Calculated properties

1. hexagonal Fe2SeTe (space group #187): LDA net moment 0.7 μB/atom
2. tetragonal FeNi (space group #129), +1% biaxial strain in the (110) plane: PBE net moment 1.6 μB/atom; vs observed: unstrained FeNi (alloy, Fm-3m): saturation moment per atom = 1.64 μB (magnetic induction)
3. CeNi2As2 (space group I4/mmm): r²SCAN (remark: doubtful) net moment 0.2 μB/atom
4. hexagonal F9MnRbZn3 (space group #188): r²SCAN net moment 0.4 μB/atom
5. FeI6V, sheet: r²SCAN net moment 0.4 μB/atom
6. 1T-CrSe2: LDA net moment 0.7 μB/atom
7. FeB (space group Pnma), -4.5% uniaxial strain along [100]: WC net moment 0.5 μB/atom; vs observed: unstrained FeB (FeB type, Pnma): saturation moment per atom = 0.56 μB (bulk magnetic measurements)
8. monoclinic Co3Pd (space group #12): PBEsol net moment 1.4 μB/atom
9. rhombohedral FeNi2O6Sb (space group #146): PBE (remark: doubtful) net moment 0.5 μB/atom
10. monoclinic F2O2ScV (space group #15): r²SCAN net moment 0.3 μB/atom
11. ilmenite TiFeO3 (space group R-3): r²SCAN net moment 0.8 μB/atom
12. Fe2Co3Ni3 (space group P-4m2): PBE net moment 1.5 μB/atom
13. hexagonal B2Eu2GdNi7 (space group #194): PBE+U net moment 1.8 μB/atom
14. rhombohedral Al2Co5Pt (space group #166): PBE net moment 0.9 μB/atom
15. orthorhombic F7InLi2Mn (space group #74): PBE+U net moment 0.0 μB/atom
16. orthorhombic O4TaTi (space group #65), -0.75% biaxial strain in the (100) plane: WC net moment 0.1 μB/atom
17. tetragonal NdOSbZn (space group #129), -0.75% biaxial strain in the (001) plane: LDA net moment 0.8 μB/atom
18. monoclinic Fe2NiPt (space group #10): PBEsol net moment 1.6 μB/atom
19. orthorhombic Fe5Ni3 (space group #35), at 12 GPa: PBEsol (remark: doubtful) net moment 1.6 μB/atom; vs observed: Fe0.625Ni0.375 (alloy) at ambient pressure: saturation moment per atom = 1.914 μB (2 K, mean moment, mainly fcc)
20. VFe2Sn (space group I4/mmm), +0.5% biaxial strain in the (100) plane: PBE net moment 0.0 μB/atom
21. monoclinic Br2Mn (space group #12), +0.8% biaxial strain in the (001) plane: HSEsol net moment 0.0 μB/atom
22. monoclinic Cd4Mn2Se3Te3 (space group #6), -1.2% biaxial strain in the (001) plane: RPBE net moment 0.8 μB/atom
23. FeZrO3 (space group R-3): r²SCAN net moment 0.0 μB/atom
24. Fe3NiB2 (space group Fmm2), +1.12% shear strain between [001] and [100]: LDA net moment 1.1 μB/atom
25. Y6Co5In2Ga15 (space group C2/m): PBE net moment 0.0 μB/atom
26. L12 FeNi3 (space group #221): LDA net moment 1.2 μB/atom; vs observed: saturation moment per atom = 1.22 μB (single crystal, 300 K, atomically ordered, volume magnetization)
27. cubic MgMnSc4Se8 (space group #216): PBE net moment 0.4 μB/atom
28. L21 AlAu2Mn: revPBE net moment 1.0 μB/atom; vs observed: saturation moment per atom = 0.775 μB
29. tetragonal CsErSe4 (space group #125), +1.6% uniaxial strain along [001], other dimensions held: PBEsol (remark: not the ground state) net moment 0.4 μB/atom
30. triclinic Cl5O4Re2 (space group #1), -0.75% biaxial strain in the (001) plane: r2SCAN+rVV10 net moment 0.1 μB/atom
31. bcc Co: PBEsol (remark: doubtful) net moment 1.7 μB/atom; vs observed: saturation moment per atom = 1.41 μB (bcc)
32. hexagonal CoIn3Lu2 (space group #194), +1.2% uniaxial strain along [0001]: PBEsol net moment 0.0 μB/atom